Simulation summary

When Bi$_{2}$S$_{3}$ in P2$_{1}$/m, #11 is calculated with hybrid DFT (HSE06) (remark: doubtful: it relaxed to a cell whose proportions differ from the given one's by over 8%), the calculated band-gap energy is 2.1 eV. When Bi2S3 (Pnma) is measured, the band gap is 1.3 eV (direct).
When Sr$_{2}$AlVO$_{6}$ in Fm$\bar{3}$m, #225 is calculated with DFT (PBEsol), the Poisson's ratio (Hill) is 0.236, the longitudinal sound velocity v$_{l}$ (polycrystalline) is 8.034 km s⁻¹, the polycrystalline shear wave velocity is 4.722 km s⁻¹ and the Debye temperature from elastic wave velocities is 703.3 K.
We ran PET-OMat-S+D3(BJ) (machine-learned potential) on MgBiSbF12 in P1 (+3% biaxial strain in the (001) plane) and found that its lowest optical phonon frequency at Γ (imaginary shown as negative) is 63.07 cm⁻¹.
When ZnSiO$_{3}$ in Amm2, #38 is calculated with GW (G0W0 from r2SCAN), the calculated minimum direct band gap is 5.823 eV.
We ran DFT (r2SCAN) on MgSc2O in R3m and found that its mean density of states in a window of roughly ±0.2 eV centred on E$_{F}$ is 0.733 states/eV per atom and its ⟨v$_{F}$⟩ is 2.863 10⁵ m/s.
When gamma-P3N5 in Imm2 (-2% uniaxial strain along [100]) is calculated with DFT (r2SCAN), the strain energy is 11.07 meV atom⁻¹ and the uniaxial stress (tension positive) is -19.00 GPa.
We ran GW (G0W0 from PBE) on PtSi in Pm$\bar{3}$m, #221 and found that its mean density of states in a window of roughly ±0.2 eV centred on E$_{F}$ is 0.319 states/eV per atom and its ⟨v$_{F}$⟩ is 10.20 10⁵ m/s.
When MoP in Cmcm is calculated with SevenNet-l3i5 (machine-learned potential) (remark: without LO-TO splitting), the maximum zone-center phonon frequency (no LO-TO splitting) is 367 cm⁻¹. Experiment gives MoP (P-6m2) a highest zone-centre phonon of 409 cm⁻¹ (single crystal, Raman at room temperature).